PET-OMat-S (machine-learned potential) gives a nanosheet of PtPBr (P3m1) (1 ML) (remark: doubtful: it includes the strain energy of another functional's geometry) an E_f of -0.3 eV atom⁻¹. r2SCAN+D3(BJ)-ATM gives MgZn₂Si₃N₆ (P31m) (remark: doubtful) a reciprocal of the direction-averaged inverse hole effective mass of 0.869 m_0. Stillinger-Weber (force field) predicts that ordered CdSe₀.₂₅S₀.₇₅ (P4̄3m) has a maximum phonon frequency at Γ (simulation cell) of 372.9 cm^-1 and a CdS–CdSe mixing energy (F4̄3m endmembers as reference) of 4.061 meV/atom. DFT (LDA) predicts that a (110) film of BaTe (about 10 Å thick, with Ca for the outermost Ba) has an ionization energy of 4.8 eV. DFT-PBE gives the TiSi(010) surface (Cmmm) (6.3 Å thick layer) an E_vac − EF of 3.6 eV. MEAM (force field) gives fcc Co a bulk modulus of 195 GPa. As measured, it has a bulk modulus of 187 GPa (fcc). HSE06+D3(BJ) predicts that the (110) surface of zinc-blende ZnS (F-43m) (3.8 Å film) has an ionization energy of 6.8 eV. In the lab, the (110) surface of ZnS (F-43m) shows an ionisation energy of 7.5 eV ((110) face, photoemission). DFT-HSE06 gives 2H-BaCoO3 (P63/mmc) a net spin moment of 0.2 μ_B/atom.